r2SCAN+rVV10 run on SiCO4 (C2, monoclinic) finished: cell volume per atom = 13.9 Å³ per atom
r2SCAN+rVV10 run on LaBiPdS5 (P21/c, monoclinic) finished: cell volume per atom = 22.2 Å³ per atom
r²SCAN run on CoPd2Zn3 (P4/mmm, tetragonal) finished: cell volume per atom = 13.2 Å³ per atom
r2SCAN+U run on SrNiHf2O6 (Pmn21, orthorhombic) finished: cell volume per atom = 12.4 Å³ per atom
r²SCAN run on Ga3Al10O17 (Cmcm) finished: cell volume per atom = 10.5 Å³ per atom
r2SCAN+rVV10 run on ScSiBi4 (P-1, triclinic) finished: cell volume per atom = 28.6 Å³ per atom
r²SCAN run on Sr2Gd2O5 (Pbam, orthorhombic) finished: cell volume per atom = 16.0 Å³ per atom
r2SCAN+rVV10 run on ScAs3S6 (P-1) finished: cell volume per atom = 25.7 Å³ per atom
r²SCAN run on LuScCr4Si4 (C2/m, monoclinic) finished: cell volume per atom = 16.0 Å³ per atom
r2SCAN+U run on Na8ZnMn2O3F8 (P3m1, trigonal) finished: cell volume per atom = 12.4 Å³ per atom
r2SCANh run on Cs3NaGe2Si2 (Pnma, orthorhombic) finished: cell volume per atom = 37.5 Å³ per atom
r²SCAN run on Mn2Co (I4/mmm, tetragonal) finished: cell volume per atom = 12.6 Å³ per atom
r2SCAN+U run on KFeO2 (Pna21, orthorhombic) finished: cell volume per atom = 16.1 Å³ per atom [experimental value: KFeO2 (Pbca): volume = 15.55 Å³/atom (diffraction)]
r²SCAN run on SmCrS3 (Pnma, orthorhombic) finished: cell volume per atom = 18.8 Å³ per atom
r²SCAN run on Co4Sn5 (C2/m, monoclinic) finished: cell volume per atom = 24.6 Å³ per atom
r2SCAN+U run on Cu3NiO4 (P-1, triclinic) finished: cell volume per atom = 10.1 Å³ per atom
HSE06 run on Mg2Cd3Ge5P10 (I-4, tetragonal) finished: cell volume per atom = 22.3 Å³ per atom
r2SCAN+U run on Mn2Os2O7 (I4122, tetragonal) finished: cell volume per atom = 11.5 Å³ per atom
r2SCAN+rVV10 run on Ru2P2S (P21, monoclinic) finished: cell volume per atom = 14.4 Å³ per atom
r2SCAN+U run on NiIn2O5 (R-3, rhombohedral) finished: cell volume per atom = 11.5 Å³ per atom
r2SCAN+U run on V3Si2O7 (C2/m, monoclinic) finished: cell volume per atom = 13.7 Å³ per atom
r²SCAN run on MgSc2ZrO6 (Ibca, orthorhombic) finished: cell volume per atom = 11.9 Å³ per atom
r²SCAN run on Ga5Ge2Bi (R-3m) finished: cell volume per atom = 25.4 Å³ per atom
r2SCAN+rVV10 run on HgTe (P-3m1, trigonal) finished: cell volume per atom = 33.9 Å³ per atom [experimental value: HgTe (F-43m): volume = 33.70 Å³/atom (diffraction)]